[PBE, from the optical spectrum] trigonal Ba₃CdIn₂ (space group P3̄m1), wavelength: 633, thickness: 10: plasma frequency ωp of the free electrons = 3.54 eV
[r²SCAN+rVV10] orthorhombic Rb₃NbTe₄ (space group Cmc2₁): magnetic moment = 0.00 μB/atom
[r2SCAN] Heusler Cu₂HfAl: ΔHf = -0.37 eV atom⁻¹
[r2SCAN] tetragonal Pt₄Zn₃Al (space group I4/mmm): magnetic moment = 0.00 μB/atom
[r2SCAN] LaCu3SbS2 (space group Ama2): electron group velocity at the Fermi surface = 5.95 10⁵ m/s
[AMSET in r²SCAN] rhombohedral ZnScGaO₄ (space group R3m), temperature: 300, carriers: electrons, doping: 19: μe (AMSET, 300 K) = 149 cm² V⁻¹ s⁻¹, AMSET-predicted Seebeck coefficient α at room temperature for 10¹⁹ cm⁻³ electron doping = -138 μV K⁻¹, AMSET power factor at room temperature and optimal electron doping = 3.7 μW/(cm K²)
[r2SCAN] orthorhombic Zn(SeCN)₂ (space group Fdd2): optical permittivity ε_opt = 2.57, min. optical phonon freq. (Γ point) = 2 cm^-1, highest zone-centre vibrational frequency including the LO shift = 2202 cm^-1
[PBEsol, Reuss's bound at 300 K] rock-salt ScN: PBEsol Reuss bulk modulus KR at room temperature = 204.8 GPa; vs experiment: bulk modulus 221 GPa (powder, synchrotron XRD in a diamond anvil cell to 53.9 GPa)
[r²SCAN+rVV10] hexagonal ScZnGa (space group P6₃mc): computed bandgap energy = 0.00 eV
[r2SCAN] arsenopyrite-type FeSbS (remark: without LO-TO splitting): top zone-centre optical mode = 413 cm^-1
[r2SCAN] rhombohedral AgBiS₂ (space group R3̄m): static dielectric constant ε0 = 88.2
[r²SCAN+rVV10] rhombohedral Sr₂CaCu₂ (space group R3̄m): mass per unit volume = 3.38 g/cm³, atomization energy per atom = 2.89 eV atom⁻¹, DOS(EF) = 0.674 per eV per atom